HfZrSnS6 (Cm); DFT (LDA) (remark: doubtful: it includes the strain energy of another functional's geometry); energy of formation -1.25 eV per atom
Mg2Pb2SeTe3 (P-4m2); AM05; computed smallest direct gap 1.343 eV
trigonal HfW2O8 (P-3m1, No. 164), -0.8% biaxial strain in the (0001) plane; r²SCAN+D3(BJ) (remark: without LO-TO splitting); top optical phonon 1067 cm⁻¹
orthorhombic ordered AlP0.6As0.4 (Imm2, No. 44), at 4 GPa; DFT-HSE06; volume 20.5 Å³ per atom
cubic VMnAl2 (F-43m, No. 216), -2% uniaxial strain along [110]; DFT-HSE06 (remark: without LO-TO splitting); top optical phonon 439 cm⁻¹
high-temperature hexagonal BaAl2O4; DFT (LDA); volume 14.4 Å³ per atom [experiment: volume = 14.82 Å³/atom (diffraction)]
orthorhombic NbRuIrCo (Pmmm, No. 47), at 6 GPa; DFT (LDA); density of states within about 0.2 eV of the Fermi level 0.807 states/eV per atom; mean Fermi velocity 4.337 10⁵ m/s
tetragonal BaPtSn2Si (I4mm, No. 107); DFT-HSE06; volume 24.2 Å³ per atom